DFT (LDA) predicts that Al$_{3}$In$_{3}$Y$_{2}$ in Pmmm has an average volume per atom of 21 Å3/atom.
DFT-r2SCAN gives ordered RbTa₀.₅Nb₀.₅S₃ in Imm2 a relative permittivity ε$_{r}$ (electronic contribution, averaged over directions) of 5.380 and a direction-averaged n(0) of 2.319.
DFT-r2SCAN gives Lu$_{2}$C$_{3}$N$_{6}$ in R32 (under biaxial strain of +0.75% in the (10$\bar{1}$0) plane) a c lattice constant of 15.04 Å, a crystallographic density D$_{x}$ of 4.664 g/cc, an average nearest-neighbor distance of 1.414 Å, a shortest bond length from N to its first coordination sphere of 1.222 Å, a maximum first-shell bond length around nitrogen of 1.222 Å and an ε$_{⊥}$ (normal to the (10$\bar{1}$0) plane) of -1.167 %. In experiments on unstrained Lu2C3N6 (R32), a = 6.273, c = 14.681 Å (293 K, diffraction).
DFT-r2SCAN predicts that AgCuPbSiTe4 in I-4 has a hole conductivity effective mass (directional harmonic mean) of 0.364 m_e.
PET-OMat-S (machine-learned potential) predicts that In$_{2}$CuAgS$_{4}$ in I$\bar{4}$2m (remark: without LO-TO splitting) has a maximum zone-center phonon frequency (no LO-TO splitting) of 305 cm-1.
LAK gives Pd$_{2}$VTiSi$_{4}$ in P4/mmm an average DOS within approximately ±0.2 eV of the Fermi level of 0.560 states/eV per atom.
DFT-HSE06 predicts that InLuSe$_{2}$ in R3m (under biaxial strain of -0.5% in the (0001) plane) has a frequency of the lowest Γ-point optical mode (negative values denote imaginary frequencies) of 39.45 cm-1.
SG4 gives KAlS2 in Ama2 (remark: doubtful) a hole conductivity effective mass (directional harmonic mean) of 2.094 m_e.
SevenNet-l3i5 (machine-learned potential) predicts that V$_{3}$TaN$_{4}$ in Cmm2 has a ΔE$_{f}$ of -1.1 eV per atom.
SevenNet-0 (machine-learned potential) predicts that BiCa$_{2}$ScO$_{6}$ in R3 has a K$_{0}$ of 118 GPa.
MACE-MPA-0 (machine-learned potential) predicts that Z-phase TaCrN in P4/nmm has an average volume per atom of 11 Å3/atom.
MGGAC predicts that VMoP in P$\bar{6}$2m has an average DOS within approximately ±0.2 eV of the Fermi level of 0.696 states/eV per atom.
PET-OMat-S (machine-learned potential) gives IrRuLaB$_{2}$ in I$\bar{4}$m2 (remark: without LO-TO splitting) a maximum zone-center phonon frequency (no LO-TO splitting) of 586 cm-1.
DFT-r2SCAN gives half-Heusler FeTaSb in F$\bar{4}$3m (under biaxial strain of +1.6% in the (111) plane) a frequency of the lowest Γ-point optical mode (negative values denote imaginary frequencies) of 173.6 cm-1, an average lattice thermal conductivity at 300 K of 26.17 W/mK, a lattice thermal conductivity perpendicular to the c axis at 300 K of 26.06 W/mK, a c-axis phonon thermal conductivity κ$_{ph}$ at T = 300 K of 26.41 W/mK and an average lattice thermal conductivity of the isotopically pure crystal at 300 K of 26.42 W/mK. As measured, unstrained FeTaSb (F-43m) has a thermal conductivity of 8.8 W/(m K) (polycrystal, 295 K, laser flash).
rVV10 predicts that Tl$_{2}$O$_{2}$ClI in Pmm2 (under biaxial strain of +2.4% in the (001) plane) has an average DOS within approximately ±0.2 eV of the Fermi level of 0.218 states/eV per atom, an E(ε) − E(0) of 7.913 meV per atom and a mean in-plane normal stress in the tension-positive convention of 2.137 GPa.
GW (G₀W₀@r2SCAN) predicts that ZnGaInO$_{4}$ in R3m (under 2.5 GPa pressure) has a calculated minimum direct band gap of 3.248 eV. In the lab, ZnGaInO4 (R-3m) at ambient pressure shows a band gap of 3.5 eV (single crystal).